Calculations on delta-O3SiSr with HSE yield a theoretical minimum direct band gap of 6.19 eV. Calculations on O7Ra3Ti2 (No. 42) with HSE yield a theoretical minimum direct band gap of 4.57 eV, a bandgap calculated with spin–orbit coupling (SOC) of 4.37 eV, a density of 7.97 g/cm3 and an energy relative to competing phases of 42 meV per atom. With HSE06+D3, we obtain for Cs4O5Sb2 (No. 8) a theoretical minimum direct band gap of 3.80 eV, a bandgap calculated with spin–orbit coupling (SOC) of 3.79 eV, a density of 5.00 g/cm3 and an energy relative to competing phases of 12 meV per atom. With HSE, we obtain for Ba2P2S6 (P21/c) a theoretical minimum direct band gap of 4.26 eV and a bandgap calculated with spin–orbit coupling (SOC) of 4.26 eV. Experiment gives it a band gap of 4.3 eV (powder, 295 K, UV-vis diffuse reflectance).